{"compound": "Si₂CGe", "space_group": "R3m, #160", "method": "revPBE", "density of states within about 0.2 eV of the Fermi energy [states/eV per atom]": 0.221, "average electron speed at the Fermi level [10⁵ m/s]": 6.955}
{"compound": "BaZn₂As₂", "system": "(101)-oriented slab, around 8 Å in thickness, indices relative to the ordered structure's axes", "method": "DFT (PBE)", "conduction band minimum below the vacuum level [eV]": 3.79}
{"compound": "BaSrZrTiO₆", "space_group": "F4̄3m, #216", "method": "rigid-ion Morse (force field)", "Hill-averaged shear modulus G_H [GPa]": 90.66, "Young's modulus (Voigt–Reuss–Hill average) [GPa]": 231.1, "maximum zone-centre vibrational frequency of the computational cell [cm⁻¹]": 890.1, "VRH Poisson's ratio": 0.275, "isotropic aggregate V_P [km s⁻¹]": 7.166, "transverse elastic wave velocity in the polycrystal [km s⁻¹]": 3.993}
{"compound": "VBC", "space_group": "P-6m2", "system": "(11-20) surface, 4.1 Å film", "method": "DFT (PBE)", "remark": "doubtful", "density of states within about 0.2 eV of the Fermi energy [states/eV per atom]": 0.329}
{"compound": "GaP(110) surface", "system": "15.4 Å slab", "method": "DFT (PBE)", "E_vac − E_VBM [eV]": 5.29, "expt.": "ionisation energy 6.01 eV ((110) face)"}
{"compound": "FeTeS", "space_group": "Pmn2₁, #31", "method": "r2SCAN meta-GGA", "remark": "doubtful: it includes the strain energy of another functional's geometry", "ΔE_mix vs. Pnnm FeTe₂ and Pnnm FeS₂ [meV/atom]": 94.34}
{"compound": "RuIrNiCu(110) surface", "space_group": "Pmm2, #25", "system": "8.7 Å slab", "method": "DFT (PBE)", "avg. NN distance r_NN [Å]": 2.549, "distance between the top and bottom atomic planes of the slab [Å]": 6.649, "separation of the closest pair of atoms [Å]": 2.533}
{"compound": "Al5As4Sb", "space_group": "R3m", "system": "Ge substituting for Al (site 1 of 5), 1 in 20", "method": "DFT (PBEsol)", "remark": "doubtful: the moment doesn't fit the electron count, so bands are partly filled on this k-mesh", "total magnetization of the cell [Bohr magnetons]": 0.557, "maximum atom-resolved spin moment [Bohr magnetons]": 0.084}
{"compound": "dyscrasite (Ag₃Sb)", "space_group": "Pmm2, #25", "system": "Ag-site Zn (site 2 of 3), -0.5% equibiaxial strain parallel to (001), Zn doping level 16.7%", "method": "DFT (PBEsol)", "density of states within about 0.4 eV of the Fermi energy [states/eV per atom]": 0.283}
{"compound": "InScO₃(100) surface", "space_group": "C2/m, #12", "system": "5.7 Å slab", "method": "DFT-LDA", "remark": "doubtful: it includes the strain energy of another functional's geometry", "surface energy γ [J/m2]": 1.31}
{"compound": "LaO", "space_group": "Fm3̄m, #225", "method": "DFT (PBEsol)", "unit cell dimension a [Å]": 5.087, "volumetric mass density [g/cc]": 7.814, "avg. NN distance r_NN [Å]": 2.544, "separation of the closest pair of atoms [Å]": 2.544, "expt.": "a = 5.144 Å (powder)"}
{"compound": "ordered WSe₁.₅Te₀.₅", "space_group": "P3m1, #156", "system": "neutral W antisite on the Se site (site 3 of 3), supercell of 24 atoms", "method": "rev-vdW-DF2", "mean outward NN displacement Δr around the defect [Å]": -0.174, "maximum atomic displacement in the host lattice [Å]": 0.175}
{"compound": "RuFe2Ni", "space_group": "P4/mmm", "method": "SevenNet-0 (machine-learned potential)", "remark": "without LO-TO splitting", "highest phonon wavenumber at q = 0 (without LO–TO splitting) [cm⁻¹]": 243}
{"compound": "YNi2B2C", "space_group": "I4/mmm", "system": "Ti substituting for Y, 1 in 5", "method": "DFT (PBEsol)", "substitutional energy [eV]": 1.42}
{"compound": "Pb₂ZrTiO₆", "space_group": "P4mm, #99", "system": "Zr-site Bi, 1/4 substitution", "method": "DFT (PBEsol)", "total magnetization of the cell [Bohr magnetons]": 1, "maximum atom-resolved spin moment [Bohr magnetons]": 0.179}
{"compound": "BeCoNiGe", "space_group": "F-43m", "system": "(110) surface, 7.7 Å film", "method": "DFT (PBEsol)", "density of states within about 0.2 eV of the Fermi energy [states/eV per atom]": 0.453, "maximum atom-resolved spin moment [Bohr magnetons]": 0.000}
{"compound": "ZrSe₃", "system": "two-dimensional structure", "method": "DFT (PBEsol)", "formation enthalpy [eV per atom]": -1.08}
{"compound": "ordered Al₀.₂₅In₀.₇₅", "space_group": "I4/mmm, #139", "method": "DFT (PBEsol)", "V/N [Å³/atom]": 23.5}
{"compound": "MgTiO₃", "system": "two-dimensional structure", "method": "r2SCAN meta-GGA", "conduction band minimum below the vacuum level [eV]": 1.44}
{"compound": "ordered Cd₀.₅Zn₀.₅S", "space_group": "P3m1, #156", "system": "neutral Cd vacancy (site 4 of 4), 48-atom cell, μ_i = μ_i(pure element)", "method": "PET-OMat-S (machine-learned potential)", "defect formation energy [eV]": 3.30}
{"compound": "Cu₂InAlSe₄(112̄0) surface", "space_group": "P3̄m1, #164", "system": "9.9 Å slab", "method": "DFT (PBE)", "calculated VBM–CBM gap [eV]": 0.57}
{"compound": "TaMoTeSe₃", "system": "two-dimensional structure", "method": "WC", "remark": "doubtful", "vacuum work function [eV]": 5.55}
{"compound": "CuAg3O2", "space_group": "R-3m", "method": "MACE-MPA-0 (machine-learned potential)", "Hill-averaged shear modulus G_H [GPa]": 1.87, "Young's modulus (Voigt–Reuss–Hill average) [GPa]": 5.55, "maximum zone-centre vibrational frequency of the computational cell [cm⁻¹]": 580.8, "ΔE_mix vs. Pn3̄m Cu₂O and Pn3̄m Ag₂O [meV/atom]": -11.85, "VRH Poisson's ratio": 0.486}
{"compound": "In₃Ga₂P₃As₂", "space_group": "Cm, #8", "method": "DFT (PBE)", "V/N [Å³/atom]": 25.4}
{"compound": "Al5GaSe6", "system": "sheet", "method": "MACE-MPA-0+D3(BJ) (machine-learned potential)", "formation enthalpy [eV per atom]": -0.62}
{"compound": "ordered In₀.₇₅Ga₀.₂₅P", "space_group": "Amm2, #38", "system": "P-site As (next to 2 Ga and 2 In), (001)-oriented, in-plane biaxial strain of +2.25%, 1 of 16 sites doped", "method": "DFT (PBEsol)", "unit cell dimension a [Å]": 4.170, "b [Å]": 8.345, "c-axis length [Å]": 11.32, "⟨d_NN⟩ (dopant site, 4-fold coordination) [Å]": 2.584, "change in average atomic volume [%]": 0.486}
{"compound": "BiTeI", "system": "Bi-site Si in a sheet, in-plane strain ε_xx = ε_yy = +0.75%, 8.33% Si", "method": "HSE06 hybrid DFT", "calculated energy separation between the highest filled and lowest empty states [eV]": 0.916, "total magnetization of the cell [Bohr magnetons]": 1, "maximum atom-resolved spin moment [Bohr magnetons]": 0.207}
{"compound": "2H-VS₂", "space_group": "P6₃/mmc, #194", "system": "two-dimensional structure, 2-layer-thick film", "method": "PBE+D3(BJ)", "avg. NN distance r_NN [Å]": 2.349, "out-of-plane distance between the outermost atoms [Å]": 8.857, "average layer-to-layer distance [Å]": 5.862}
{"compound": "rutile TiO₂(110) surface", "system": "13.1 Å slab", "method": "Buckingham (force field)", "surface energy γ [J/m2]": 1.77, "expt.": "TiO2 (rutile, P42/mnm): mean surface energy 2.2 J/m² (anhydrous surface)"}
{"compound": "Na₂Li₂B₂O₅", "space_group": "P1, #1", "method": "MACE-MPA-0 (machine-learned potential)", "compression modulus [GPa]": 56}
{"compound": "TiVO₄(100) surface", "space_group": "Cmmm, #65", "system": "12.9 Å slab", "method": "r2SCAN meta-GGA", "maximum atom-resolved spin moment [Bohr magnetons]": 1.028}
{"compound": "ordered Sc₀.₆In₀.₄N(110) surface", "space_group": "I4/mmm, #139", "system": "4.6 Å slab", "method": "r2SCAN meta-GGA", "conduction band minimum below the vacuum level [eV]": 3.39}